RbMgP in P4/nmm by LAK => ΔHf -0.8 eV per atom
LaPt3B2 in P6/mmm by r2SCAN => ΔHf -0.6 eV per atom
Li2Cu2TeO6 in C2/m by r2SCAN => ΔHf -1.3 eV per atom
NaTaF6 in I4/m by r²SCAN0 => ΔHf -3.6 eV per atom
CrAlSi2 in P42/mnm by r2SCAN => ΔHf 0.0 eV per atom
LuCoAl in R-3m, no spin by r2SCAN => ΔHf -0.3 eV per atom
Mg4Co2TiO8 in I4/mmm by r²SCAN+U => ΔHf -2.6 eV per atom
BaCdSn in P-62m by r2SCAN => ΔHf -0.6 eV per atom
Ba2GaSnN in P2_1/m by r²SCAN+rVV10 => ΔHf -0.8 eV per atom
NpH3 in P6_3/mmc by r2SCAN => ΔHf -0.6 eV per atom
antifluorite Rb2Te by r²SCAN+rVV10 => ΔHf -1.2 eV per atom
Na2CrTcO6 in P2_1/c by r²SCAN+U => ΔHf -1.9 eV per atom
EuPt5 in P6/mmm by r2SCAN => ΔHf -0.7 eV per atom
Cd2Mn3Fe2S8 in Cm by r²SCAN+rVV10 => ΔHf -0.8 eV per atom
Er3Pd2B14 in Cmmm by r2SCAN => ΔHf -0.5 eV per atom
LiTaWO6 in Immm by r2SCAN => ΔHf -2.6 eV per atom
(H3O)Br·H2O in P1 by optB86b-vdW => ΔHf -0.9 eV per atom
cubic perovskite CsTaO3 by r2SCAN => ΔHf -2.6 eV per atom
TiVPd2Ga2 in P63/mmc by r2SCAN => ΔHf -0.5 eV per atom
marcasite FeTe2 in Pnnm by r²SCAN+rVV10 => ΔHf -0.1 eV per atom [experiment: formation enthalpy = -17.2 kcal/mol (298 K)]
Ba2Si in Pnma by r²SCAN+rVV10 => ΔHf -0.5 eV per atom [experiment: formation enthalpy = -107 kJ/mol (powder, Knudsen effusion vapour pressures)]
Mn2VSe3 in R3m by r2SCAN => ΔHf -0.9 eV per atom
Heusler Ru2ZrSn by r2SCAN => ΔHf -0.7 eV per atom
Na(NH3)H in Cc by r2SCAN => ΔHf -0.3 eV per atom